Computed values

DFT (PBE) predicts that the (100) facet of KAg3Se2 [C2/m] (15.1 Å film) has a surface energy of 0.41 J/m2.
rev-vdW-DF2 predicts that a sheet of ZrSnS4 [P2/m] (1 layer) has a formation energy of -0.95 eV/atom.
In experiments on Ge2SSe (alloy, Pnma), the ionisation energy is 5.6 eV (XPS). vdW-DF-cx predicts that a 2D sheet of Ge2SSe [P21/m] (3 layers) has an ionization potential of 4.78 eV.
r2SCAN meta-GGA gives Nb2Si3C5 [Imm2] a lattice constant a of 3.162 Å, a lattice constant b of 16.09 Å and a lattice constant c of 4.672 Å.
r2SCAN meta-GGA predicts that Ga2Al3 [C2/m] (remark: doubtful) has a density of states within about 0.4 eV of the Fermi level of 0.345 states/eV per atom.
DFT-LDA predicts that a thin (001)-oriented layer of Ti2Zn (about 11 Å thick, with Hf for the outermost Ti) has a work function of 4.52 eV.
DFT (PBEsol) predicts that calcium replacing scandium in ScGaN2 [R-3m] (14.3% Ca) has a lattice constant a of 3.126 Å, a lattice constant c of 14.81 Å, a mean distance from the doped site to its 6 nearest neighbours of 2.312 Å and a change in volume per atom of 1.779 %.
DFT (PBE) gives PtNi2Cu2Al5 [P3m1] (remark: doubtful: it includes the strain energy of another functional's geometry) a formation energy of -0.43 eV/atom.
DFT (PBE) gives a neutral vacancy on the sulfur sublattice in a sheet of GeSSe (36-atom cell, from the pure elements) a formation energy of 0.30 eV.
DFT (PBEsol) gives Co2NiSi6 [P-3m1] a density of states within about 0.2 eV of the Fermi level of 0.223 states/eV per atom.
In experiments on PtSn4 (orthorhombic PtSn4, Ccce), the work function is 4.7 eV (film, (010) face, photoemission secondary electron cut-off). r2SCAN meta-GGA predicts that the (001) facet of PtSn4 [Ccce] (9.6 Å film) has a work function of 4.51 eV.
DFT (PBEsol) predicts that the (101) facet of D0c Pt3Al (4.5 Å film) has a work function of 5.34 eV.
PBE+D3(BJ) gives VWS4 [P-6m2] a density of states within about 0.4 eV of the Fermi level of 0.295 states/eV per atom, a spin polarisation near the Fermi level of -19.37 % and a largest spin moment on one atom of 0.694 μB.
PBE+D3 predicts that a neutral Cl vacancy (3-fold site) in BaCl2 [Pnma] (24-atom cell) has a net spin moment of the cell of 1 μB and a largest spin moment on one atom of 0.179 μB.
r2SCAN meta-GGA gives the (001) facet of Cu2NiSn [Cmcm] (8.7 Å film) a work function of 4.65 eV.
DFT-LDA predicts that the (11-20) surface of TlYS2 [R-3m] (4.0 Å film) has an ionization potential of 5.71 eV.